Calculated properties

Crystal	Symmetry	System	Method	Remark	Result	measured
PbNbF₆(001)	Fm3̄m, No. 225	8.8 Å film	r²SCAN	-	work function 2.93 eV	-
Al₆P₃AsSb₂	Pm, No. 6	P_{Al}⁰ (site 5 of 6), 24-atom cell, from the pure elements	PET-OMAD-S (machine-learned potential)	-	defect formation energy 2.25 eV	-
CaPb₂O₂Cl₂	-	V_{Cl}⁰ in a sheet, 35-atom cell	TASK	doubtful	EA 1.80 eV	-
La₃In₂Ga(101̄0)	P3̄m1, No. 164	4.7 Å film	PBEsol	-	work function 3.06 eV	-
Ge₄Si	C2/m, No. 12	-	PBEsol	-	theoretical VBM–CBM gap 0.31 eV	Ge0.8Si0.2 (diamond, random alloy, Fd-3m): band gap = 0.85 eV (300 K)
Au₃Cu(101̄0)	P6₃/mmc, No. 194	9.7 Å film	HSE06	-	theoretical VBM–CBM gap 0.00 eV	bulk Au3Cu (ordered L1_2, Pm-3m): band gap = 0 eV (metallic, no gap)
Al6BAs7	R3m	neutral B vacancy, 56-atom cell	HSE06	doubtful: the k-mesh, or the interpolation on it, may be too coarse	theoretical maximum gap around the Fermi energy 0.437 eV; theoretical electronic gap between occupied and empty levels 0.118 eV	-
ZrAu3	Pmmn	-	mBEEF	-	electronic DOS in a window of about ±0.2 eV centered on the Fermi energy 0.449 states/eV per atom	-
LaRhNiSnAs(100)	P4/nmm, No. 129	4.3 Å film	HSE06	doubtful: it includes the strain energy of another functional's geometry	surface energy per unit area 1.07 J/m2	-
Cs2Li3GaO4	Ibam	-	GW (G0W0 from HSE06)	-	theoretical maximum gap around the Fermi energy 6.604 eV; theoretical electronic gap between occupied and empty levels 6.604 eV	-
SrCa₂YPt	P4/mmm, No. 123	V_{Sr}⁰, 30-atom cell	HSE06	-	electronic DOS in a window of about ±0.4 eV centered on the Fermi energy 0.643 states/eV per atom	-
InGa7Te3Se5	P3m1	Cd substituting for Ga (site 3 of 7), 1 in 21	r2SCAN+D3(BJ)	-	unit-cell parameter a 3.924 Å; cell parameter along the c axis 32.88 Å; average distance from the dopant site to its 4 nearest neighbors 2.701 Å; ΔV/V (per-atom volumes) 0.060 %	-
MgAuF₅	P1̄, No. 2	Au_{Mg}⁰, 28-atom cell	r2SCAN+D3(BJ)	-	total magnetic moment per cell 1 μB; largest on-site spin moment 0.548 μB	-
CaPd₃Si₂	Imm2, No. 44	Al_{Si} (site 2 of 2), 1 in 12	MACE-MPA-0 (machine-learned potential)	-	substitution energy E_sub -0.49 eV	-
Cd4FeOSe4	I-4	(100) surface, 4.5 Å film	r²SCAN	-	EA 5.18 eV	-
tetragonal scheelite BiVO4	I41/a	-	PBEsol	-	theoretical Eg^dir 2.162 eV	-
NaSr4B3N6	Im-3m	neutral B-on-N antisite, 28-atom cell	HSE06	-	theoretical maximum gap around the Fermi energy 1.740 eV; theoretical electronic gap between occupied and empty levels 1.740 eV; total magnetic moment per cell 2 μB; largest on-site spin moment 0.489 μB	-
ZnSi₃O₇	Cc, No. 9	Ge_{Si} (site 2 of 3), 1 in 12	r²SCAN	-	unit-cell parameter a 6.972 Å; lattice parameter b 7.881 Å; cell parameter along the c axis 9.218 Å; average distance from the dopant site to its 4 nearest neighbors 1.737 Å; ΔV/V (per-atom volumes) 1.116 %	-
GaAl₄As₂Sb₃	P1, No. 1	Oᵢ⁰, 40-atom cell	r²SCAN	-	maximum change in position of a host atom 0.711 Å	-
YScInN₃(010)	Pmmn, No. 59	7.1 Å film	PBEsol	-	ionization potential (IP) 3.89 eV	-
Nb₂V₂C₃	C2/m, No. 12	-	r²SCAN	-	unit-cell parameter a 10.39 Å; lattice parameter b 3.073 Å; cell parameter along the c axis 5.218 Å; lattice angle β of the conventional cell 106.6 °	-
SrCa₃Zn₄O₈	Pm, No. 6	-	r²SCAN	-	volumetric mass density 4.974 g/cm³; average nearest-neighbor distance 2.082 Å; unit-cell parameter a 5.673 Å; lattice parameter b 3.231 Å; cell parameter along the c axis 10.88 Å; lattice angle β of the conventional cell 90.49 °	-
MgHg₂Se₃(010)	Imm2, No. 44	12.9 Å film	HSEsol	-	EA 4.74 eV	-
Y₄BSe₃	Cmmm, No. 65	-	r²SCAN	-	electronic DOS in a window of about ±0.4 eV centered on the Fermi energy 0.269 states/eV per atom; isotropic shear modulus μ (Hill approximation) 54.89 GPa; aggregate Young's modulus Y (VRH) 134.1 GPa; polycrystalline Poisson's ratio ν (Hill average) 0.222; longitudinal acoustic velocity (polycrystalline average) 5.318 km/s; S-wave velocity of the polycrystalline material 3.181 km/s	-